crystal & space group & system & method & result & measured \\
\hline
galena (lead(II) sulfide) & - & - & r²SCAN & average volume per atom 27 Å³/atom & volume 25.86 Å³/atom (120 K, diffraction) \\
tetragonal HfO8Si2Zr & No. 119 & - & GGA-PBE & theoretical widest gap in the density of states around EF 4.688 eV; theoretical HOMO-LUMO gap 4.688 eV & - \\
orthorhombic B2NbTi(010) surface & No. 38 & thickness t = 8.2 Å & GGA-PBE & mean nearest-neighbor separation 2.050 Å; separation of the film's two opposite outermost atomic planes 6.491 Å; shortest interatomic distance 1.748 Å & - \\
rhombohedral Al2As5Ga2In(11-20) surface & No. 160 & thickness t = 6.1 Å & GGA-PBEsol & E_vac − E_CBM 4.9 eV & - \\
orthorhombic IrO4Ti & No. 47 & substitutional phosphorus on the oxygen site (PO) (next to 1 Ir and 2 Ti), 1/16 substitution & GGA-PBE & substitutional energy 5.6 eV & - \\
TiTa3C3 & R3m & (11-20) surface, 6.1 Å film & LDA & mean nearest-neighbor separation 2.036 Å; separation of the film's two opposite outermost atomic planes 4.582 Å; shortest interatomic distance 1.998 Å & - \\
cubic Ag2GeLi & No. 225 & - & GGA-PBE & density of states within about 0.2 eV of the Fermi energy 0.254 states/eV per atom; average Fermi velocity 9.873 10⁵ m/s & - \\
trigonal S3SeW2 & No. 156 & neutral sulfur vacancy (VS) (site 2 of 3), 24-atom host supercell & HSE06@PBE & theoretical widest gap in the density of states around EF 1.086 eV; theoretical HOMO-LUMO gap 1.086 eV & - \\